| Crystal | Symmetry | System | Functional | V/N [Å^3/atom] | measured |
|---|---|---|---|---|---|
| monoclinic yttrium oxyorthogermanate | C2/c | +2.4% biaxial strain in the (100) plane | PET-OMat-S (machine-learned potential) | 15.0 | unstrained Y2GeO5 (C2/c): volume = 14.09 Å³/atom (300 K, diffraction) |
| PdPb4 | Ccce | - | MACE-MPA-0 (machine-learned potential) | 28.6 | - |
| monoclinic ordered Ga₀.₅Al₁.₅BP₃ | Cm | - | PET-MAD-S 1.6 (machine-learned potential) | 17.3 | - |
| trigonal TiReS₃Se | P3m1 | - | PBE+D3(BJ) | 18.2 | - |
| Nb2WRuO8 | Cmm2 | - | PET-OMat-S (machine-learned potential) | 11.9 | - |
| tetragonal Sr₂HfSnO₆ | I4/m | -1% uniaxial strain along [110] | LDA | 12.9 | - |
| rhombohedral ordered Hf₀.₂Zr₀.₈N | R-3m | +3% uniaxial strain along [0001] | PBE | 12.2 | - |
| rhodochrosite (manganous carbonate) | R-3c | - | SevenNet-l3i5 (machine-learned potential) | 10.8 | volume = 10.28 Å³/atom (diffraction) |
| WMoO6 | P4/nmm | - | PET-MAD-S 1.6 (machine-learned potential) | 14.1 | - |
| triclinic In₂Ga₄ScAlSe₁₂ | P1 | +1.5% biaxial strain in the (010) plane | PBEsol | 23.7 | - |
| orthorhombic ordered In₀.₇₅Ga₀.₂₅As₀.₂₅Sb₀.₇₅ | Pmm2 | -0.8% uniaxial strain along [010] | PBEsol | 31.4 | - |
| orthorhombic YScInN₃ | Imm2 | -2.4% biaxial strain in the (001) plane | PET-OMAD-S (machine-learned potential) | 12.3 | - |
| trigonal ordered HfS₀.₄Se₁.₆ | P-3m1 | P-3m1 order with 10% unlike pairs | PET-MAD-S 1.6+D3(BJ) (machine-learned potential) | 24.5 | - |
| TiPtSi | F-43m | - | PW91 | 17.1 | - |
| rock salt indium(II) selenide | Fm-3m | - | PBEsol | 24.5 | - |
| LiCaZn2 | F-43m | - | RPBE | 19.0 | - |
| Sn2GeSiO8 | Cmmm | -1% uniaxial strain along [010] | PBEsol | 10.3 | - |
| tetragonal ordered Sn₁.₅Ge₀.₅C | I-4m2 | - | r²SCAN | 19.8 | - |
| monoclinic ordered CoNiSi₀.₅Ge₁.₅ | Pm | -3% uniaxial strain along [010] | LDA | 12.1 | - |
| trigonal ordered In₀.₅Al₀.₅N | P3m1 | - | PET-OMAD-S+D3(BJ) (machine-learned potential) | 12.7 | - |
| C49 titanium disilicide | - | - | PBE | 14.3 | TiSi2 (Fddd): volume = 14.14 Å³/atom (diffraction) |
| CsRbSr2I6 | P4/mmm | - | PBEsol | 50.9 | - |
| monoclinic SnMgSiGeN₄ | Cm | +1% biaxial strain in the (001) plane | PBEsol | 12.8 | - |
| cubic rubidium nickel trifluoride | Pm-3m | - | PBEsol | 13.1 | RbNiF3 (P63/mmc): volume = 14.09 Å³/atom (diffraction) |